Calculated properties

## TiMo₂SnS₈ (space group C2/m, No. 12)
PET-OMat-S (machine-learned potential) results
lowest zone-center optical phonon frequency (negative if imaginary): -77.96 cm-1

## zircon-type ScPO4 (space group I41/amd)
DFT-HSE06 results
calculated band gap: 6.79 eV
experiment: optical gap 7.0 eV (single crystal, excitonic)

## LiLaIn₆ (space group P4/mmm, No. 123), +3% uniaxial strain along [110], other dimensions held
DFT (LDA) results
density of states within about 0.2 eV of the Fermi energy: 0.503 states/eV per atom

## rock-salt SnS (space group Fm-3m)
SevenNet-l3i5 (machine-learned potential) results
volume: 25.0 A^3/atom
experiment: volume 24.39 Å³/atom (diffraction)